1. L12 Ni$_3$Fe (space group Pm-3m, no. 221): GGA-PBEsol volume per atom 10.6 Å³ per atom; vs measured: volume = 11.14 Å³/atom (diffraction)
2. ordered CdSe$_{0.5}$Te$_{0.5}$ (space group P3m1, no. 156): PET-MAD-S 1.6 (machine-learned potential) volume per atom 32.0 Å³ per atom